Computed values

## BiO2 in Pna21
HSE06 results
calculated minimum direct band gap: 2.28 eV
calculated E_g (with SOC): 2.22 eV
lab value: BiO2 (C2/c): optical gap 2.0 eV (at an unstated temperature), band gap 2.0 eV (powder)

## orthorhombic TaRbCs3O4 in #46
r2SCAN+rVV10 results
enthalpy of formation: -2.11 eV/atom

## Mg3Cr2O9 in Cmcm
r2SCAN results
crystal density: 2.76 g/cm³
crystal binding energy relative to isolated atoms: 5.04 eV/atom

## triclinic SnAl16Cu16Te15S16 in #1, spin-unpolarized
B3LYP results
enthalpy of formation: -0.78 eV/atom

## B7AsO12 in P-1
r2SCAN results
K_0: 29 GPa

## Ga6Te5Se in P-1
r2SCAN+rVV10 results
K_0: 24 GPa

## monoclinic Sc3CsO5 in #11
r2SCAN results
net magnetic moment μ: 0.00 Bohr magnetons per atom

## SrAgScTeO6 in Pc
r2SCAN results
shear elastic modulus: 76 GPa
modulus of elasticity in tension: 196 GPa

## rhombohedral Cd6Ag8Pd3Ba2 in #166, (10-11)-oriented surface
r2SCAN results
O adsorption energy (r2SCAN): -0.06 eV
ΔE_ads(CO) at the r²SCAN level: -1.45 eV
E_ads(O) − E_ads(CO) (r²SCAN): 1.39 eV

## tetragonal ZnNa2SiTe4 in #121, face: (0 0 1)
r2SCAN+rVV10, with faces that a learned potential relaxed and DFT didn't results
5 nm particle formation energy from slabs optimized with a machine learning potential rather than DFT: -0.445 eV/atom

## orthorhombic NbBaO3 in #63
r2SCAN+rVV10 results
shear elastic modulus: 71 GPa
modulus of elasticity in tension: 184 GPa

## SrC2 in P3121
r2SCAN results
crystal density: 3.22 g/cm³
formation energy with respect to competing phases: 12 meV per atom
crystal binding energy relative to isolated atoms: 5.81 eV/atom
lab value: SrC2 (tetragonal, I4/mmm): density 3.2 g/cm³

## tetragonal Co2Nd2NaSi2 in #139
r2SCAN+rVV10 results
enthalpy of formation: -0.53 eV/atom

## Sc8RhTi31N40 in P4/m
r2SCAN results
shear elastic modulus: 186 GPa
modulus of elasticity in tension: 455 GPa

## Sc3RuCl4 in I4/m
r2SCAN+rVV10 results
remark: the magnetic order is undecided
net magnetic moment μ: 0.00 Bohr magnetons per atom

## trigonal In11ZnN12 in #157
r2SCAN results
crystal density: 6.77 g/cm³
formation energy with respect to competing phases: 59 meV per atom
crystal binding energy relative to isolated atoms: 3.58 eV/atom
N(E_F): 0.21 per eV per atom

## Ag10Te in I4/mmm
r2SCAN+rVV10 results
atomic volume: 18.8 Å3/atom

## trigonal Ga8Mg3As10 in #156
r2SCAN results
K_0: 65 GPa

## tetragonal Zr2Si (dizirconium silicide) in #140, (111)-oriented surface
r2SCAN results
E_surf: 2.20 J/m²

## triclinic Mo3Na2Te4 in #2
r2SCAN+rVV10 results
atomic volume: 24.9 Å3/atom

## monoclinic CuCs2SbO4 in #11, V_O
the study of a defect (r2SCAN, against HSE06's band edges) results
formation energy of V_O at midgap in the O-poor limit: 0.23 eV

## orthorhombic CoCaSi2 in #63, (100)-oriented surface, spin-unpolarized
r2SCAN results
E_surf: 1.32 J/m²

## Si5O4Se6 in I-4
r2SCAN results
crystal density: 2.69 g/cm³
crystal binding energy relative to isolated atoms: 4.79 eV/atom

## trigonal PbGeTeO6 in #149
G₀W₀@r2SCAN results
calculated G₀W₀ gap: 4.28 eV

## monoclinic Co3FeB4 in #6, (210)-oriented surface, slab: large
r2SCAN results
ΔE_ads(H2O) at the r²SCAN level: -0.66 eV
ΔE_ads(NH3) at the r²SCAN level: -1.05 eV
ΔE_ad(H2O) − ΔE_ad(NH3) from DFT with r²SCAN: 0.39 eV

## hexagonal Ga3Lu in #194, (10-10)-oriented surface
r2SCAN+rVV10 results
E_surf: 1.27 J/m²

## orthorhombic NaYSiO4 (sodium yttrium orthosilicate) in #62
r2SCAN results
atomic volume: 13.1 Å3/atom
lab value: NaYSiO4 (Pna21): volume 13.04 Å³/atom (diffraction)

## Sr5Sn2As6 in Pbam
r2SCAN+rVV10 results
calculated minimum direct band gap: 0.43 eV

## trigonal Bi2ZrSc in #164, (10-10)-oriented surface
r2SCAN results
remark: on (10−10), N next to Sc and Zr, H to Zr
dissociation barrier of adsorbed NH3 (r2SCAN): 1.02 eV
E_TS(NH3 dissociation, r²SCAN): -0.18 eV
r2SCAN dissociative adsorption energy of NH3 (adjacent fragments): -1.14 eV

## triclinic NiSr6Ba23O30 in #1
PBE0 results
remark: the magnetic order is undecided
maximum atomic magnetic moment μ_max: 1.57 Bohr magnetons

## Ni2In-type GaPtMn, (0001)-oriented surface
r2SCAN results
E_surf: 1.25 J/m²

## orthorhombic In5Ac2Ba8SbO20 in #47
r2SCAN results
net magnetic moment μ: 0.00 Bohr magnetons per atom